Formula & Space group & Case & measured & Theory & Remark & Result \\
\hline
calcite-type InBO$_3$ & No. 167 & - & - & vdW-DF-cx & - & calculated min. direct gap 3.31 eV \\
glaserite-type K$_{1.5}$Na$_{0.5}$SeO$_4$ & No. 164 & - & - & r2SCAN & - & position of the hole polaron level relative to the valence band edge 3.21 eV; hole self-trapping energy 1.16 eV \\
tetragonal Ba$_3$ZrO$_5$ & No. 123 & element: O, temperature: 1200, vacancies: 2 & - & PET-MAD corrected by r²SCAN, by classical dynamics & - & Arrhenius barrier E$_{act}$ for O diffusion at a vacancy fraction of 2% on O sites, by MD with a DFT-corrected force field 0.82 eV \\
cubic ThAu$_2$Cd & No. 225 & - & - & r2SCAN & - & ρ$_{calc}$ 13.63 g cm⁻³; E$_{compound}$ − E$_{competing}$ phases -46 meV per atom; cohesive energy per atom 4.10 eV per atom; DOS at the Fermi level 0.47 per eV per atom \\
Gd2Ru2Al & C2/c & - & - & r2SCAN & - & mean atomic volume 20 Å³ per atom \\
SiGeO$_4$ zeolite TON with 1 bridging CH$_2$ groups & - & - & - & our DFT code (rVV10) & - & refractive index 1.542; static dielectric constant (k value) 4.29; mass density (ρ) 2.57 g cm⁻³ \\
rubidium form of aluminum-substituted FER-type silica with 0 Ge & - & - & - & our DFT code (PBE-D4) & - & N$_2$ binding strength 22.3 kJ/mol; CO$_2$ binding strength 38.7 kJ/mol; maximum diameter of a sphere that can diffuse through 4.0 Å \\
monoclinic Ba$_2$P$_2$S$_6$ & No. 14 & - & volume = 25.44 Å³/atom (diffraction) & r²SCAN+rVV10 & - & mean atomic volume 26 Å³ per atom \\
TaC on 2.5 nm HfO2 and 0.5 nm SiO2, oxygen plane with 3 N, contact plane with 4 Re & - & - & - & VASP (PBE) & - & V$_{th}$ -0.132 V; log₁₀ J$_g$ -3.82 A/cm²; effective metal work function 4.07 eV \\
orthorhombic NaBaSb & No. 62 & - & - & r²SCAN+rVV10 & - & ΔH$_f$ -1.1 eV per atom \\
orthorhombic ScReB$_4$ & No. 65 & H$_{\mathrm{i}}$ center & - & r2SCAN & - & binding energy of an extra hydrogen atom to the host lattice -1.16 eV; ΔV$_{rel}$(H_i) 2.3 Å³; H-induced change in net cell magnetic moment (one atom added) 0.00 μ_B \\
tetragonal HfZrSn & No. 139 & - & - & r2SCAN & - & ρ$_{calc}$ 9.53 g cm⁻³; cohesive energy per atom 5.55 eV per atom \\
rhombohedral Co$_3$TeO$_6$ & No. 146 & - & - & r²SCAN+U & - & ΔH$_f$ -1.3 eV per atom \\
HfO2: monoclinic HfO2 with 1 Ag, 2 N and 1 H added, and 3 O removed, structure 8f030b & - & - & - & r2SCAN & - & energy referenced to the starting point -0.23 eV \\
Tb2ThNi2 & P4/mbm & - & - & r2SCAN & - & mean atomic volume 22 Å³ per atom \\
tetragonal Rb$_2$Yb$_5$Si$_{12}$ & No. 115 & without spin polarization & - & r²SCAN+rVV10 & - & ρ$_{calc}$ 5.17 g cm⁻³; cohesive energy per atom 4.17 eV per atom; DOS at the Fermi level 0.374 per eV per atom \\
trigonal Li$_2$LaIrH$_8$ & No. 147 & - & - & r2SCAN & - & calculated VBM–CBM gap 2.5 eV \\
ZrO2: monoclinic ZrO2 with 1 Cl, 1 Nb and 1 O added, and 1 Zr removed, structure e8fcc4 & - & - & - & our DFT code (PBEsol) & - & energy referenced to the starting point -0.38 eV \\
MgO: MgO with 1 B and 1 N added, and 2 Mg and 1 O removed, in charge state −2, structure c6e545 & - & - & - & our DFT code (PBEsol) & - & energy referenced to the starting point -0.48 eV \\
trigonal HgCl$_2$ & No. 164 & - & HgCl2 (Pnma): optical gap = 4.45 eV (300 K, optical absorption edge) & HSE06 & - & calculated min. direct gap 3.40 eV \\
tetragonal ZrAu$_5$Al$_2$ (110) & No. 123 & - & - & r2SCAN & - & surface energy γ 0.9 J m-2 \\
tetragonal Sr$_2$O(O$_2$) & No. 123 & - & - & r²SCAN+rVV10 & - & calculated min. direct gap 2.43 eV \\
Si(NH)–O–Si dimer capped with H$_3$CO on the left and H on the right (−1% strain) & - & - & - & Quantum ESPRESSO (PBE, equivalent core) & - & ΔE$_B$(O 1s) 0.49 eV; Si 2p core-level shift of the left atom 1.97 eV \\
H|Ge1Si1|F at +0.5% strain with 5×10¹² electrons per cm² & - & - & - & r2SCAN & - & electric-field-induced band gap shift 13 meV \\
monoclinic Th(NH$_2$)N & No. 14 & - & - & HSE06 & - & calculated VBM–CBM gap 3.5 eV \\
CaAu2S2 & I41/amd & - & - & HSE06 & - & calculated VBM–CBM gap 2.1 eV \\
CeLu3N4 & Pm-3m & (100) surface & - & PBE & - & surface energy γ 1.0 J m-2 \\
NdCuAl & P-62m & interstitial H & - & r2SCAN & 4f moments left out & binding energy of an extra hydrogen atom to the host lattice 0.67 eV; ΔV$_{rel}$(H_i) 3.1 Å³; H-induced change in net cell magnetic moment (one atom added) 0.00 μ_B \\
monoclinic Tl$_3$SbTeS$_2$ (22$\bar{1}$) & No. 8 & - & - & r²SCAN+rVV10 & - & semilocal IP 4.33 eV; E$_{vac}$ − E$_{CBM}$ (semilocal DFT) 3.89 eV \\
orthorhombic YTeCl (001) & No. 59 & - & - & vdW-DF-cx & - & surface energy γ 0.1 J m-2 \\
CsLaRh4P4 & P4/mmm & (001) surface, another cut & - & r2SCAN & - & surface energy γ 0.6 J m-2 \\
rhombohedral KTmS$_2$ & No. 166 & - & volume = 24.92 Å³/atom (293 K, diffraction) & r2SCAN & - & mean atomic volume 25 Å³ per atom \\